GGA-PBEsol run on LaYTa2O8 [C2] finished: lowest ω_opt(Γ) (< 0 if imaginary) = 109.5 cm⁻¹, relative permittivity ε_r (electronic contribution, averaged over directions) = 4.732, n_∞ (orientational average) = 2.175
DFT-LDA run on TiCoIrSn [I-4m2] (remark: doubtful: the average over energy may be far from the value at the Fermi level itself, and can even change the other way) finished: N(E) within ~0.2 eV of E_F = 0.766 states/eV per atom, average Fermi velocity = 1.759 10⁵ m/s
PET-OMat-S (machine-learned potential) run on Pt₄CuAgGa₂ [Cmmm] finished: elastic Debye temperature θ_D = 226.9 K
PET-OMat-S (machine-learned potential) run on PdNiAs [P-62m] finished: cell volume per atom = 14 Å³ per atom
r2SCAN+rVV10 run on Y₂LuAlO [P4/mmm], at p = 15 GPa finished: cell volume per atom = 18 Å³ per atom
HSE run on AgHg₂InSe₄ [I-42m] finished: m_e* = 0.04 m_e
r²SCAN run on BaSr₃CaTe₅ [Cm] finished: K_0 = 35 GPa
r²SCAN run on C-type Lu₂Si₂O₇ finished: formation energy = -3.5 eV per atom
GGA-PBEsol run on Rb₂LiLuF₆ [Fm-3m] finished: ε_s = 9
r²SCAN run on AuPbAs [P3m1] (remark: doubtful) finished: average Fermi velocity = 9.853 10⁵ m/s
r²SCAN run on In₂GaAl₂As₅ [I-4m2] finished: hole eff. mass (directional harmonic avg.) = 0.157 m_e, G_Hill = 37.98 GPa, Hill-averaged Young's modulus = 95.99 GPa, elastic stiffness constant C11 = 126.3 GPa, elastic stiffness constant C12 = 26.40 GPa
PET-MAD-S 1.6 (machine-learned potential) run on NiAl [Imma] finished: cell volume per atom = 12 Å³ per atom [experimental value: NiAl (Pm-3m): volume = 11.96 Å³/atom (diffraction)]